crystal	symmetry	system	theory	remark	result	experiment
ordered Ba0.5Sr0.5TiO3	Amm2	in the unit cell of BaCaTi2O6	RPBE	-	theoretical band gap 2.33 eV	Ba0.5Sr0.5TiO3 (alloy, Pm-3m): band gap 3.46 eV (film, optical absorption edge)
CsRbZrF6	P-3m1	-0.75% uniaxial strain along [1-100]	PBEsol	-	energy relative to the unstrained cell 0.175 meV/atom; uniaxial stress, positive in tension -0.229 GPa	-
Li2AgAl3O6	C2/m	-	PBE+D3(BJ)	-	mean electron mass 0.45 m_e	-
InGaSeTe	P3m1	-	PET-MAD-S 1.6 (machine-learned potential)	-	volume 31.8 Å³/atom	-
ordered WS0.5Se1.5	P3m1	under uniaxial strain of +0.5% in the [1-100] direction	GFN1-xTB (tight binding)	-	energy relative to the unstrained cell 0.285 meV/atom; uniaxial stress, positive in tension 0.938 GPa	-
Mo3ReS4Te4	Pm	(001)-plane biaxial strain: +0.8%	r²SCAN+D3(BJ)	-	longest distance from Re to its first shell of neighbours 2.889 Å; strain normal to the (001) plane -0.712 %	-
In4Al2B2Sb3As5	Amm2	+3.38% shear strain between [100] and [010]	r2SCAN	-	energy relative to the unstrained cell 2.129 meV/atom; shear stress 0.802 GPa	-
hexagonal lanthanum oxysulfide	-	(0001)-plane biaxial strain: -0.75%	PBE	without LO-TO splitting	top optical phonon 389 cm-1	-
W3Ta3PtAg	Pmmm	(001)-plane biaxial strain: -1.5%	r2SCAN	-	volume 16.4 Å³/atom	-
Ti6C5	C2/m	-	PET-OMAD-S (machine-learned potential)	-	lowest optical phonon at the zone centre (negative if imaginary) 266.2 cm⁻¹	-
ZrGeSiN4	Pm	-	MACE-MPA-0 (machine-learned potential)	-	volume 13.3 Å³/atom	-
simple cubic antimony	-	-	PET-MAD-S 1.6 (machine-learned potential)	-	volume 29.3 Å³/atom	volume 31.55 Å³/atom (diffraction)